First-principles data

Q: What does r2SCAN give for Cs3Ag2ZnF9 in P4/mmm?
A: The λ_dip (reflectance) is 490 nm and the reflectivity at the dip is 0.0 %.

Q: What does r²SCAN+rVV10 give for KBr7 in Cmcm?
A: The effective mass of electrons in the layer plane is 5.5 m0, the m_e* (DOS) is 8.8 m0, the 300 K effective density of conduction-band states N_C is 6.5e+20 per cm³, the energy separation to the next conduction band is 0.00 eV, the effective mass of holes is 1.1 m0 and the in-plane m_h* is 0.71 m0.

Q: What does r2SCAN give for Y3Pt4Ga2 in C2/m?
A: The Fermi-level DOS including spin-orbit effects is 0.62 per eV per atom.

Task: estimate the HSE06 result for C2H7AsO2 in C2/c.
Answer: calculated minimum vertical gap between the valence and conduction bands 6.53 eV and calculated energy gap including spin-orbit interaction 6.53 eV

Task: estimate the r²SCAN+rVV10 result for Eu3In2P4 in Pnnm.
Answer: shear modulus G 35.4 GPa, E-modulus 87.1 GPa, ν 0.23, ρ_calc 6.03 g/cm^3, bulk modulus of elasticity 51.7 GPa and elastic anisotropy (universal index) 0.60
Experiment gives Eu3In2P4 (Pnnm) a density of 5.836 g/cm³ (orthorhombic, 90 K, calculated from X-ray cell).

Q: What does r2SCAN give for Ag7Se2S2 in Cm?
A: The mean atomic volume is 21.2 A^3/atom.

Task: estimate the r2SCAN result for MnNi6Pt12 in R-3.
Answer: magnetisation μ_0M 0.60 T and spin polarization P at the Fermi energy -41 %

Task: estimate the HSE06 result for Tl2CaO4 in Cmcm.
Answer: calculated minimum vertical gap between the valence and conduction bands 1.32 eV, calculated energy gap including spin-orbit interaction 1.02 eV and calculated spin-orbit-corrected direct band-gap energy 1.32 eV

Q: What does r2SCAN give for Hf3Ru4Sb in R-3m?
A: The L* (CIELAB colour) is 76, the colour parameter a* is 2, the CIELAB b* (+ yellow, − blue) is -1 and the CIELAB chroma C* is 3.

Task: estimate the HSE06 result for CaReO4Cl in C2/m.
Answer: calculated bandgap 4.16 eV

Task: estimate the r²SCAN + SOC result for Li2CuCl4 in C2/m.
Answer: local orbital moment on Cu with [0.55 0 1] as the spin quantisation axis 0.022 μ_B and Cu orbital magnetic moment (spin quantization axis along b) 0.027 μ_B

Q: What does r2SCAN give for BaSr4Zn in P4/mmm?
A: The formation energy per atom is -0.05 eV per atom.

Q: What does r2SCAN give for Sr3Au3Zn2 in Cmcm?
A: The interband part of Im ε(ω) at a photon energy of 0.5 eV is 73, the interband part of Im ε(ω) at a photon energy of 0.75 eV is 46, the interband part of Im ε(ω) at a photon energy of 1 eV is 38, the interband part of Im ε(ω) at a photon energy of 1.25 eV is 28, the interband part of Im ε(ω) at a photon energy of 1.5 eV is 19 and the interband part of Im ε(ω) at a photon energy of 2 eV is 14.

Task: estimate the r²SCAN shifted to the HSE06 gap result for cubic K2Zn2(SO4)3.
Answer: n(0) 1.61, clamped-ion dielectric permittivity ε(∞) 2.60, refractive index at 589 nm 1.62, Abbe no. 81, photon energy at which the direct absorption coefficient reaches 1 μm⁻¹ 7.79 eV and calculated energy difference ΔE (absorption onset minus band gap) 0.94 eV
Experimentally, it has a refractive index of 1.592 (powder, at 589 nm, grain immersion).

Q: What does r2SCAN give for Ca2Rh5Ge4 in Fmmm?
A: The number of electrons in occupied 4d states per Rh atom is 8.5, the band center ε_4d − E_F of occupied Rh states is -2.83 eV, the number of electrons in occupied 4s states per Ge atom is 1.4, the band center ε_4s − E_F of occupied Ge states is -9.45 eV, the number of electrons in occupied 4p states per Ge atom is 2.8 and the band center ε_4p − E_F of occupied Ge states is -3.87 eV.

Task: estimate the GW (G₀W₀@r²SCAN) result for cubic perovskite BaTiO3.
Answer: calculated minimum vertical gap between the valence and conduction bands 3.45 eV, renormalisation factor Z at the valence-band maximum 0.73, QP renormalization factor Z_CBM 0.74, calculated energy gap including spin-orbit interaction 3.28 eV and calculated spin-orbit-corrected direct band-gap energy 3.39 eV
When it is measured, the band gap is 3.41 eV (thermal gap from high-temperature equilibrium conductivity (above 600 C), conductivity minimum vs PO2).